Measurements on Pd3Y (Pm-3m) find a volume of 16.89 Å³/atom (diffraction). According to MEAM (force field), L12 Pd3Y (space group Pm-3m) has a volume of 17.4 Å^3/atom.
According to DFT (PBEsol), C4HfTa4 (space group I4/m) has a volume of 12.3 Å^3/atom.
In the lab, CaGeSr (Pnma) shows a volume of 30.77 Å³/atom (diffraction). According to DFT (r2SCAN), CaGeSr (space group P4/nmm) has a volume of 31.6 Å^3/atom.
At the r²SCAN+rVV10 level, W2SeTe3 (space group P2/m) shows a volume of 24.5 Å^3/atom.
Measurements on In2P2Sr (P63/mmc) find a volume of 25.86 Å³/atom (90 K, diffraction). According to DFT (LDA), In2P2Sr (space group C2/m) has a volume of 25.2 Å^3/atom.
According to PET-OMat-S (machine-learned potential), As2GdNi4 (space group P4_2/mnm) has a volume of 14.3 Å^3/atom.
As measured, InSb2S4Cl (C2/m) has a volume of 24.32 Å³/atom (293 K, diffraction). According to SevenNet-0+D3(BJ) (machine-learned potential), InSb2S4Cl (space group C2/m) has a volume of 23.4 Å^3/atom.
According to DFT (r2SCAN), As4B5Ga3In4P8 (space group C2) has a volume of 18.6 Å^3/atom.
At the PET-MAD-S 1.6 (machine-learned potential) level, ordered Mg0.5Zn2.5Hf2 (space group P4/mmm) (remark: doubtful: it relaxed to a cell whose proportions differ from the given one's by over 8%) shows a volume of 17.6 Å^3/atom.
Experimentally, PtS (P42/mmc) has a volume of 18.36 Å³/atom (diffraction). According to GFN1-xTB (tight binding), platinous sulfide (space group P4_2/m) has a volume of 17.8 Å^3/atom.
At the DFT (r2SCAN) level, BiCsSSe (space group R3m) shows a volume of 32.5 Å^3/atom.
According to PET-MAD-S 1.6 (machine-learned potential), K4As3PH4 (space group P1) has a volume of 27.1 Å^3/atom.